Simulation summary

Calculations on In3GaTeSeS2 [P3m1] (3 + 3 superlattice) with DFT (LDA) (remark: doubtful: it includes the strain energy of another functional's geometry) yield a formation energy of -0.50 eV/atom.
With GLLB-SC, we obtain for Mg<sub>3</sub>Zn<sub>3</sub>SSe<sub>5</sub> [Cm] (superlattice with a 1 + 1 repeat) a hole mass (harmonic mean over directions) of 0.480 m_e.
Calculations on a sheet of WS2 (two layers, turned 180°, S over S) with PW91 yield an electron affinity of 3.89 eV.
With DFT (r2SCAN), we obtain for a sheet of TiSe<sub>2</sub> (parallel-stacked bilayer, Se on top of Se) a density of states within about 0.2 eV of the Fermi level of 0.254 states/eV per atom.
Calculations on NaCl-type CsBr with PET-OMAD-S (machine-learned potential) yield a volume of 46.4 Å³/atom.
Calculations on ordered GaSb<sub>0.5</sub>As<sub>0.5</sub> [P-4m2] (superlattice with a 3 + 3 repeat) with DFT-PBEsol (remark: doubtful) yield an elastic Debye temperature of 267.6 K.
Calculations on MnNi<sub>3</sub>Al<sub>2</sub>Zn<sub>2</sub> [P4/mmm] (superlattice with a 4 + 4 repeat) with MACE-MPA-0 (machine-learned potential) yield a volume of 12.4 Å³/atom.
With DFT (r2SCAN), we obtain for ordered PbSnTe₀.₅S₀.₅Se [P4/mmm] (SL with (m, n) = (2, 2)) a volume of 29.1 Å³/atom.
With MACE-MPA-0+D3(BJ) (machine-learned potential), we obtain for Sr<sub>4</sub>As<sub>2</sub>O [I4/mmm] a volume of 27.0 Å³/atom.
With PBE+D3, we obtain for a sheet of Sb<sub>2</sub>SeTe<sub>2</sub> (180°-twisted bilayer, Te-on-Sb stacking) (remark: doubtful) an ionization energy of 5.27 eV.
Calculations on TiVO4 [Cmmm] (1 + 1 superlattice) with DFT-PBE yield a net magnetic moment of 0.17 μB/atom.
Calculations on CdHg2Zn3Se3S3 [Cm] (2 + 2 superlattice) with DFT-PBE yield a volume of 25.1 Å³/atom.
With HSE06@PBE, we obtain for WMoSe<sub>2</sub>S<sub>2</sub> [P3m1] (superlattice with a 4 + 4 repeat) a theoretical band gap of 1.16 eV. Experiment gives WMoSe2S2 (alloy, P63/mmc) an optical gap of 1.74 eV (nanostructure, UV-Vis absorbance).
Calculations on FeCoPtNi [R3m] with DFT-PBE yield a density of states within about 0.4 eV of the Fermi level of 1.215 states/eV per atom, a spin polarisation near the Fermi level of -64.50 % and a largest spin moment on one atom of 2.764 μB.
With LDA+SOC, we obtain for a sheet of GaS (parallel-stacked bilayer, S on top of S) an ionization energy of 6.24 eV.
Calculations on Cu2ScGaO4 [P-3m1] (1 + 1 superlattice) with MACE-MPA-0 (machine-learned potential) yield a formation energy of -1.97 eV/atom.